W2TaScC4 in R-3m, #166 | DFT (r2SCAN) | volume per atom: 10.9 Å³ per atom
Y<sub>7</sub>AmB<sub>16</sub> in P6/mmm, No. 191 | DFT (r2SCAN) | volume per atom: 12.2 Å³ per atom
TaW3Ir4 in Pmm2 | DFT (r2SCAN) | volume per atom: 15.1 Å³ per atom
quicksilver in P4/mmm, No. 123 | DFT (r2SCAN) | volume per atom: 26.9 Å³ per atom [experiment: Hg (P21/c): volume = 45.13 Å³/atom (diffraction)]
Sc<sub>11</sub>Ge<sub>10</sub> in I4/mmm, No. 139 | DFT (r2SCAN) | volume per atom: 19.2 Å³ per atom
GeWO<sub>5</sub> in P4/n, No. 85 | DFT (r2SCAN) | volume per atom: 12.2 Å³ per atom
CrTi<sub>2</sub>N<sub>3</sub> in C2/m, No. 12 | DFT (r2SCAN) | volume per atom: 9.3 Å³ per atom
Mg24HgZn7O32 in P-42m | DFT (r2SCAN) | volume per atom: 9.6 Å³ per atom